First-principles data

Calculations on MnCoPdNi in Pmmm, no. 47 (under biaxial strain of -2% in the (100) plane) with GGA-PBE yield a density of states within about 0.2 eV of the Fermi energy of 1.053 states/eV per atom, a mean carrier speed at the Fermi energy of 2.685 10⁵ m/s, a spin polarization near E_F of -43.10 %, a highest spin moment of any atom of 3.355 Bohr magnetons, an E_strain of 6.563 meV per atom and an average of the two in-plane principal stresses (tension taken as positive) of -4.033 GPa.
With GGA-PBEsol, we obtain for Ta2CO in P-6m2, no. 187 an enthalpy of formation of -1.27 eV per atom.
In the lab, AlN (P63mc) shows a volume of 10.43 Å³/atom (diffraction). Calculations on AlN in F-43m, no. 216 with PET-MAD-S 1.6 (machine-learned potential) yield a V/N of 10.4 Å3/atom.
Calculations on MoSi2-type Hf2Cu (under biaxial strain of +0.8% in the (001) plane) with r²SCAN yield a density of states within about 0.2 eV of the Fermi energy of 0.487 states/eV per atom, a mean carrier speed at the Fermi energy of 3.881 10⁵ m/s, an E_strain of 1.249 meV per atom and an average of the two in-plane principal stresses (tension taken as positive) of 1.442 GPa.
With MACE-MPA-0 (machine-learned potential), we obtain for CsAlSe2 in Fd-3m, no. 227 an enthalpy of formation of -0.84 eV per atom.
In experiments on TiTe2 (P-3m1), the volume is 26.76 Å³/atom (diffraction). Calculations on 1T-TiTe2 in P-3m1 with rVV10 yield a V/N of 28.0 Å3/atom.
With GGA-PBEsol, we obtain for Sb3InO4Se2 in Amm2, no. 38 (at a pressure of 16 GPa) a lattice parameter a of 5.069 angstrom, a lattice parameter b of 5.070 angstrom, a lattice parameter c of 11.20 angstrom, a crystal density of 8.101 g/cc, a mean nearest-neighbour distance of 2.290 angstrom and a d_min(O–first shell) of 2.116 angstrom.
With GGA-PBEsol, we obtain for La2FeAlO6 in P4/mmm (at 8 GPa) a density of states within about 0.2 eV of the Fermi energy of 0.244 states/eV per atom and a spin polarization near E_F of -57.54 %.